compound & symmetry & case & theory & calculated lowest direct bandgap [eV] & experiment \\
\hline
YSc2InN4 & I-4m2 & +1.5% equibiaxial strain in (001), other strain components zero & WC & 0.734 & - \\
InAl2BN4 & P3m1 & - & r2SCAN & 1.516 & - \\
GaPO4 & I-4 & - & GW (G0W0 from PBE) & 8.191 & GaPO4 (P3121): band gap 7.1 eV \\
SnGeSe2 & - & 2D slab, isotropic in-plane strain of +4.8% & PBE & 1.459 & - \\
InGa3Se4 & P3m1 & biaxial ε_∥ = +1%, (0001) plane & HSE06+D3(BJ) & 1.140 & - \\
Zr3HfO8 & Amm2 & - & HSE06 & 5.897 & - \\
ferroelectric LiNbO3 & - & +2% [11-20] uniaxial strain & PBEsol & 3.394 & unstrained LiNbO3 (R3c): smallest direct gap 4.12 eV (optical absorption) \\
Na2ClBr & R-3m & +2% biaxial strain in the (10-10) plane & PBE0@PBE & 5.922 & - \\
Mo4S5Te3 & Pm & under uniaxial strain of +3% in the [010] direction, other dimensions fixed & HSE06@PBE & 1.515 & - \\
InGa2Al3N6 & Cm & at 16 GPa & LDA & 2.761 & - \\
HfSiC2 & P3m1 & - & HSE06 & 2.030 & - \\
ZrHfO4 & P-4m2 & biaxial ε_∥ = +1%, (001) plane & HSE06@PBE & 6.215 & - \\